[DFT (r2SCAN)] Li2MgGeS4 [I-4]: density = 2.37 g/cm³, ΔE vs. competing phases = 7 meV/atom, cohesive energy (E_coh) = 3.77 eV per atom
[DFT (r2SCAN)] ZrH [R-3m]: total magnetic moment per atom = 0.00 μB per atom
[hybrid DFT (HSE06)] CaGa2As2 [#166]: calculated minimum direct energy gap = 0.51 eV
[r²SCAN+U] CsFeRu2O8 [C2/m]: V/N = 17.3 Å^3/atom
[r²SCAN+rVV10] TlYSe2 [R-3m]: total magnetic moment per atom = 0.00 μB per atom
[DFT (r2SCAN)] CaCuFe2O5 [P21/m]: total magnetic moment per atom = 0.00 μB per atom
[DFT (r2SCAN)] Al4CO4 [Cc]: calculated bandgap energy = 4.17 eV
[r²SCAN+rVV10] SrCl2 [P63mc]: V/N = 28.4 Å^3/atom; vs experimental value: SrCl2 (Fm-3m): volume 28.30 Å³/atom (diffraction)
[DFT-PBE] FeCo [#194]: total magnetic moment per atom = 2.04 μB per atom; vs experimental value: FeCo (phase not stated): saturation moment per atom 2.4 μB (293 K)
[DFT (r2SCAN)] Hg7F13 [I4/mmm]: total magnetic moment per atom = 0.00 μB per atom
[r²SCAN+rVV10] RbAgO2 [#63]: shear elastic modulus = 14 GPa, Young's modulus E = 38 GPa
[r²SCAN+rVV10] Pt3Se2Br2 [#71]: total magnetic moment per atom = 0.00 μB per atom